First-principles data

Q: What does MACE-MPA-0 (machine-learned potential) give for NbZrTi2Si4 in Pm?
A: The shear modulus (Hill average) is 91.83 GPa, the Young's modulus (Hill average) is 230.3 GPa, the Poisson's ratio (Hill average) is 0.254, the longitudinal speed of sound in a polycrystal is 7.338 km/s, the transverse speed of sound in a polycrystal is 4.215 km/s and the elastic Debye temperature is 556.0 K.

As measured, InN (P63mc) has a C12 of 104 GPa (298 K). As measured, InN (P63mc) has a C11 of 225 GPa (film, grazing-incidence inelastic x-ray scattering), a C13 of 108 GPa (film, grazing-incidence inelastic x-ray scattering) and a C33 of 265 GPa (film, grazing-incidence inelastic x-ray scattering).
Q: What does DFT (PBE) give for wurtzite InN in P63mc?
A: The shear modulus (Hill average) is 53.24 GPa, the Young's modulus (Hill average) is 139.3 GPa, the elastic constant C11 is 199.8 GPa, the elastic constant C12 is 92.39 GPa, the elastic constant C13 is 75.66 GPa and the elastic constant C33 is 205.6 GPa.

Q: What does PET-MAD-S 1.6 (machine-learned potential) give for SnGe4Si7 in Cm?
A: The shear modulus (Hill average) is 45.07 GPa, the Young's modulus (Hill average) is 112.9 GPa, the Poisson's ratio (Hill average) is 0.253, the Vickers hardness (empirical estimate) is 6.806 GPa, the longitudinal speed of sound in a polycrystal is 5.986 km/s and the transverse speed of sound in a polycrystal is 3.443 km/s.

Task: estimate the SevenNet-l3i5 (machine-learned potential) result for CdHgZnS3 in Imm2.
Answer: shear modulus (Hill average) 17.00 GPa, Young's modulus (Hill average) 46.34 GPa, Poisson's ratio (Hill average) 0.363, longitudinal speed of sound in a polycrystal 3.826 km/s, transverse speed of sound in a polycrystal 1.776 km/s and elastic Debye temperature 205.4 K